- WSTe [No. 160]: revPBE calculated band gap Eg 0.54 eV
- AgBiNb2O6 [Pmm2]: DFT (PBEsol) volume per atom 12.5 Å³ per atom
- Pb2SnSe3 [I4/mmm], at 1 GPa: DFT (PBEsol) volumetric change -1.746 %
- IrAl3 [R-3m], -0.8% uniaxial strain along [1-100]: PET-OMAD-S (machine-learned potential) volume per atom 15.1 Å³ per atom
- NiPtLaSi2 [No. 107]: DFT (PBE) calculated band gap Eg 0.00 eV
- coloradoite (HgTe): PBE+D3(BJ) heat of formation -0.12 eV/atom; vs experiment: formation enthalpy = -33.89 kJ/mol
- CaSbCl [No. 69]: PET-MAD-S 1.6 (machine-learned potential) min. optical phonon freq. at Γ (imag. as negative) 51.01 cm⁻¹
- elpasolite BiNaCs2F6 [No. 225]: DFT (PBE) a 9.339 Å, mass density 4.988 g/cc, average nearest-neighbor distance 2.502 Å; vs experiment: a = 9.19 Å (diffraction)
- SrTiO3 [Pm-3m], on the lattice of SrHfO3: MACE-MPA-0 (machine-learned potential) arithmetic mean of the Voigt and Reuss shear moduli 66.84 GPa, modulus of elasticity (Hill average) 159.9 GPa, C11 147.7 GPa, C12 57.73 GPa, C44 87.14 GPa, Poisson's ratio (Hill) 0.196; vs experiment: unstrained SrTiO3 (Pm-3m): shear modulus = 115 GPa, Young's modulus = 285 GPa, C12 = 102.5 GPa (single crystal, 293 K, ultrasonic), Poisson's ratio = 0.237; unstrained SrTiO3 (cubic perovskite, Pm-3m): C11 = 311.6 GPa (single crystal, 295 K, resonant ultrasound spectroscopy); unstrained SrTiO3 (cubic, Pm-3m): C44 = 123.6 GPa (single crystal)
- Bi4Sb2Te9 [No. 12]: HSE06@PBE calculated band gap Eg 0.39 eV
- SnGeBi4Te8, two-dimensional structure, uniaxial strain εyy = -1%, y in-plane and ⊥ shortest lattice vector: DFT (PBEsol) in-plane strain perpendicular to the loading direction 0.274 %
- Zn2Ti [No. 194]: DFT (PBE) (remark: doubtful) total magnetic moment per atom 0.41 μB per atom